Computed values

| crystal | symmetry | system | method | remark | result | experiment |
|---|---|---|---|---|---|---|
| tetragonal Fr₂NaGaCl₅F | #107 | under +3.6% shear between [110] and [001] | DD-r2SCANH | - | calculated minimum direct band gap 6.385 eV | - |
| HgIn2PbBr4 | C2/m | - | optB88-vdW | - | heat of formation -0.97 eV atom⁻¹ | - |
| cubic FeGa | #221 | - | PBEsol+DMFT | - | maximum dynamically screened moment of a d shell in the paramagnetic state 0.944 μ_B; largest unscreened (instantaneous) d-shell local moment 1.941 μ_B; effective mass enhancement 2.127 | - |
| cubic HfPdGe | #216 | - | PET-OMat-S (machine-learned potential) | - | bulk modulus B0 129 GPa | - |
| GeS | P3m1 | -1% biaxial strain in the (0001) plane | OFR2 | - | calculated minimum direct band gap 2.075 eV | unstrained GeS (Pnma): smallest direct gap 1.7 eV (single crystal, 20 K, photoreflectance) |
| hexagonal TaCu | #187 | - | HSE12s+SOC | - | ΘD (elastic) 274.1 K | - |
| hexagonal Ba₄Nb₂O₉ | #176 | - | r2SCAN+D3(BJ) | without LO-TO splitting | highest Γ-point phonon frequency 800 cm⁻¹ | - |
| cubic Cd₃ZnO₄ | #215 | - | WC | without LO-TO splitting | highest Γ-point phonon frequency 513 cm⁻¹ | - |